Mg2TlGa [F-43m] by GGA-PBE -> V/N 23.4 Å3/atom
Li [Im-3m] by MACE-MPA-0 (machine-learned potential) -> V/N 20.2 Å3/atom [lab value: volume = 21.05 Å³/atom (20 K, diffraction)]
Na3S4Sb [I-43m], applied [001]–[110] shear of +6.75% by GGA-PBEsol -> average nearest-neighbour interatomic distance 2.547 angstrom, min. Na–1NN distance 2.856 angstrom, distance from Na to its farthest first-shell neighbor 3.002 angstrom
B1 LaSe, pressure: 6 GPa by MS2 (remark: without LO-TO splitting) -> highest phonon wavenumber at q = 0 (without LO–TO splitting) 207 1/cm